ordered Si₀.₅Ge₀.₅ [P-6m2] by r2SCAN meta-GGA -> theoretical smallest direct gap 0.794 eV
ScSe [Fm-3m], on the lattice of ScS by AM05 -> bulk modulus 159 GPa
lithium hydride [Fm-3m] by DFT (PBEsol) -> shear modulus (Hill average) 44.80 GPa, Young's modulus (Hill average) 95.80 GPa, elastic constant C11 90.37 GPa, elastic constant C12 10.42 GPa, elastic constant C44 48.33 GPa; vs expt.: shear modulus 35.6 GPa (powder, ultrasonic pulse-echo), Young's modulus 79.3 GPa (polycrystal, 298 K, 7Li isotope, Voigt average of single-crystal constants, ultrasound), C11 66.33 GPa (single crystal, 298 K, natural Li isotopes, adiabatic), C12 14.93 GPa (single crystal, 298 K, 7Li isotope, adiabatic), C44 46.37 GPa (B1, single crystal, 298 K)
AlB2-type HfB2 [P6/mmm], +1.5% shear strain between [1-100] and [11-20] by PBEsol+SOC -> density of states within about 0.2 eV of the Fermi level 0.098 states/eV per atom
WC-type zirconium monotelluride, +2.4% strain applied along the [0001] axis by PET-OMAD-S (machine-learned potential) -> energy relative to the unstrained cell 5.915 meV/atom, uniaxial stress, positive in tension 3.359 GPa
ScInN2 [R3m], -0.8% biaxial strain in the (0001) plane by DFT (PBEsol) -> transverse speed of sound in a polycrystal 2.909 km/s, elastic Debye temperature 398.5 K
NbTa2CN2 [P-6m2] by r2SCAN meta-GGA (remark: without LO-TO splitting) -> highest zone-center phonon 674 cm⁻¹
Sc₂InN₃ [P-3m1] by DFT (PBE) -> volume 12.1 Å³ per atom
In₂AlSbAs₂ [I-4m2] by DFT (PBEsol) -> formation energy -0.19 eV per atom
beta-strontium cyanamide by r2SCAN meta-GGA -> volume 17.2 Å³ per atom; vs expt.: volume 17.12 Å³/atom (293 K, diffraction)
CaRh₂Ge₂ [I4/mmm] by PET-OMAD-S (machine-learned potential) -> elastic constant C44 49.44 GPa, Poisson's ratio (Hill average) 0.293, longitudinal speed of sound in a polycrystal 4.916 km/s, transverse speed of sound in a polycrystal 2.661 km/s, elastic Debye temperature 340.7 K
rock-salt titanium carbide by GFN1-xTB (tight binding) (remark: without LO-TO splitting) -> highest zone-center phonon 381 cm⁻¹